We ran GGA-PBEsol on Ni₂Pt₃Fe₂ [Cm] ((010)-plane biaxial strain: -2%) and found that its magnetization M is 1.12 μ_B/atom.
We ran HSE on Mn3CdGe2 [P6/mmm] and found that its D(E) averaged from about 0.2 eV below to about 0.2 eV above EF is 0.358 states/eV per atom, its spin polarization ratio near the Fermi energy is -50.31 % and its maximum spin magnetic moment on a single atom is 3.529 μB.
We ran HISS on bixbyite-type nickel sesquioxide and found that its average volume per atom is 9.2 Å³ per atom.
When UNI [P4/nmm] is calculated with HSE06+D3(BJ), the magnetization M is 0.67 μ_B/atom.
When brannerite-type ZnV2O6 [C2/m] is calculated with r²SCAN, the theoretical minimum direct energy gap is 2.507 eV. Measurements on it find a smallest direct gap of 2.6 eV (powder, diffuse reflectance).
When CuBS₂ [I4̄2d] is calculated with HSE, the average volume per atom is 14.1 Å³ per atom.
We ran r²SCAN on CdTiSi2O7 [C2] and found that its calculated density is 4.336 g/cm3, its average nearest-neighbour interatomic distance is 1.703 angstrom, its length of lattice vector a is 6.719 angstrom, its lattice parameter b is 8.273 angstrom, its unit-cell edge length c is 4.629 angstrom and its angle between the a and c axes of the conventional cell is 102.1 degrees.
When CeSi (cerium monosilicide) [Pnma] ([010] axis strained uniaxially by -1.6%) is calculated with SevenNet-l3i5 (machine-learned potential), the average volume per atom is 23.0 Å³ per atom. In experiments on unstrained CeSi (Pnma), the volume is 24.42 Å³/atom (diffraction).
We ran PET-MAD-S 1.6 (machine-learned potential) on PtIrRu₄W₂ [C2] (ordered, space group C2) and found that its Voigt–Reuss–Hill shear modulus is 151.7 GPa, its VRH-averaged elastic modulus E is 383.4 GPa, its max. Γ phonon freq. (computed cell) is 250.5 1/cm, its energy per atom referenced to the Amm2 atomic arrangement is -1.195 meV/atom, its Poisson's ratio νH in the Hill approximation is 0.264 and its longitudinal acoustic velocity (polycrystalline average) is 5.289 km s⁻¹.
When Sb₂InSn [P4/mmm] ((001)-plane biaxial strain: -2%) is calculated with GGA-PBEsol, the avg. in-plane stress (+ = tension) is -3.676 GPa.
We ran HSEsol on Ru₂TaMg [Fm3̄m] and found that its D(E) averaged from about 0.2 eV below to about 0.2 eV above EF is 0.520 states/eV per atom and its average band velocity magnitude at EF is 5.608 10⁵ m/s.
We ran GGA-PBEsol on Zn₃Co₂Mn [Cmmm] ((001)-plane biaxial strain: -0.5%) and found that its first-shell Co bond distance (max.) is 2.579 angstrom and its relative change in the (001) interplanar spacing is 0.717 %.